Simulation summary

* ZnSe, +2% biaxial strain parallel to (001): PBEsol (remark: doubtful) mean electronic relative permittivity 7.505, long-wavelength refractive index (mean over directions) 2.740; vs observed: unstrained ZnSe (zincblende, F-43m): electronic permittivity 6.2 (300 K), refractive index 2.43 (at 1400 nm, 300 K)
* rock-salt LiCl (No. 225), +2.4% equibiaxial strain in (110), other strain components zero: PBE+D2 mean electronic relative permittivity 2.954, long-wavelength refractive index (mean over directions) 1.719; vs observed: unstrained LiCl (Fm-3m): electronic permittivity 2.7 (table mostly at 300 K); unstrained LiCl (NaCl type, Fm-3m): refractive index 1.662 (at 589 nm, 291 K)
* alpha-cristobalite SiO2 (No. 92), -0.75% biaxial strain parallel to (001): LDA mean electronic relative permittivity 2.293, long-wavelength refractive index (mean over directions) 1.514, birefringence (extraordinary less ordinary index) -0.002; vs observed: unstrained SiO2 (P41212): electronic permittivity 2.2 (along c); unstrained SiO2 (α-cristobalite, P41212): refractive index 1.484 (at 589.2 nm), size of the birefringence 0.003 (single crystal, average value for the natural mineral)
* ordered AlP0.75As0.25 (No. 121): LDA mean electronic relative permittivity 8.714, long-wavelength refractive index (mean over directions) 2.952, lowest optical phonon at the zone centre (negative if imaginary) 124.8 cm⁻¹
* ordered CuIn0.5Al0.5O2 (No. 10): PBEsol (remark: doubtful) mean electronic relative permittivity 5.495, long-wavelength refractive index (mean over directions) 2.344
* CuAu-ordered InGaP2 (P-4m2), -2% biaxial strain in the (001) plane: PBE (remark: doubtful) mean electronic relative permittivity 11.33
* AlBN2 (No. 156), uniaxially strained by +2.4% along [0001]: BLYP mean electronic relative permittivity 4.782, long-wavelength refractive index (mean over directions) 2.187, birefringence (extraordinary less ordinary index) 0.036
* tetragonal perovskite BaTiO3: PBE mean electronic relative permittivity 5.825, long-wavelength refractive index (mean over directions) 2.413, birefringence (extraordinary less ordinary index) -0.223; vs observed: electronic permittivity 5.8 (square of refractive index), refractive index 2.4 (average), size of the birefringence 0.056 (single crystal, at 546 nm, 298 K)
* ordered Mg0.5Zn0.5Se (No. 115): r2SCAN mean electronic relative permittivity 5.217, long-wavelength refractive index (mean over directions) 2.284
* ordered Al0.5Ga0.5As (No. 115), +0.8% biaxial strain parallel to (001): PBEsol (remark: doubtful) mean electronic relative permittivity 11.86, long-wavelength refractive index (mean over directions) 3.443
* Sc2InN3 (No. 164), +2% biaxial strain parallel to (10-10): r2SCAN+D3(BJ) mean electronic relative permittivity 8.597, long-wavelength refractive index (mean over directions) 2.932
* Cd3F2Br4 (No. 139): r2SCAN mean electronic relative permittivity 3.044
* ordered AlTe0.5Se0.25S0.25 (No. 156), at 0.5 gigapascals: PBE+D3(BJ) (remark: doubtful) mean electronic relative permittivity 7.876
* double perovskite Cs2NaYCl6: PBEsol mean electronic relative permittivity 2.851, long-wavelength refractive index (mean over directions) 1.688, birefringence (extraordinary less ordinary index) 0.000
* AlVC2 (No. 186): PBEsol (remark: doubtful) mean electronic relative permittivity 18.41
* ordered Mg0.25Cd0.25Zn0.5O (No. 25), -1% biaxial strain parallel to (100): LDA (remark: doubtful) mean electronic relative permittivity 5.162, long-wavelength refractive index (mean over directions) 2.272